Calculations on BaBr3 (space group P-1) with PBEsol (remark: without LO-TO splitting) yield a highest Γ-point phonon frequency of 220 cm-1.

With revPBE0, we obtain for MgGa2Se4 (space group P-42m, no. 111) (at the lattice parameters of MgAl2Se4) a calculated VBM–CBM gap of 3.02 eV. In experiments on unstrained MgGa2Se4 (defect chalcopyrite-like, tetragonal, I-4), the band gap is 2.96 eV (powder, 300 K, UV-Vis-NIR diffuse reflectance).

Calculations on Fe2As2O7 (space group C2/m) with HSEsol yield a maximum local spin moment of 3.678 Bohr magnetons.

Calculations on Li3NbTe4 (space group P-43m) with r2SCAN+SOC yield a ΔHf of -0.81 eV per atom.

With rVV10, we obtain for SO2 (space group P212121, no. 19) (at p = 8 GPa) a cell volume per atom of 12.8 Å³ per atom. In experiments on SO2 (Aea2) at ambient pressure, the volume is 18.45 Å³/atom (143 K, diffraction).

Calculations on Ba2SnPbO6 (space group C2/m, no. 12) (uniaxially strained by +1% along [100]) with r²SCAN yield an elastic strain energy of 0.901 meV per atom and a uniaxial tensile stress (negative in compression) of 1.933 GPa.

Calculations on Y3AgAl5 (space group P-62m, no. 189) with HSE06 (remark: doubtful: it includes the strain energy of another functional's geometry) yield a ΔHf of -0.57 eV per atom.

With PBEsol on HSE06 bands + SOC, we obtain for InAl3N4 (space group R3m, no. 160) a directionally averaged electron mobility at 300 K of 619.1 cm²/Vs, a mobility of electrons within the basal plane at T = 300 K of 572.4 cm²/Vs, a μe,∥c (300 K) of 712.4 cm²/Vs, a mean μe in the strained plane at 300 K of 572.4 cm²/Vs, an electron mobility μ⊥ (perpendicular to the strained plane, T = 300 K) of 712.4 cm²/Vs and a μp at 300 K (isotropic average) of 26.21 cm²/Vs.

Calculations on Ca4Bi6O13 (space group Amm2, no. 38) with r²SCAN yield a ΔHf of -1.99 eV per atom.

With r²SCAN, we obtain for Ga3Al2P3Sb2 (space group Imm2) (-3% biaxial strain in the (001) plane) a longest Sb–neighbour distance in the first coordination sphere of 2.622 Å and an out-of-plane strain ε⊥ for the (001) orientation of 2.673 %.

Calculations on orthorhombic SiS2 (uniaxially strained by -0.75% along [010]) with rev-vdW-DF2 yield an elastic strain energy of 0.043 meV per atom and a uniaxial tensile stress (negative in compression) of -0.036 GPa.

Calculations on MgCdTe2 (space group P-4m2, no. 115) (at p = 1 GPa) with TASK yield a calculated VBM–CBM gap of 2.99 eV.